GdAuPb (F-43m): theory against experiment

### Volume
| source | value | notes |
|---|---|---|
| expt. | 25.91 Å³/atom | diffraction |
| DFT (r2SCAN) | 26.67 Å³/atom | calculated |
| DFT (PBE) | 27.46 Å³/atom | calculated |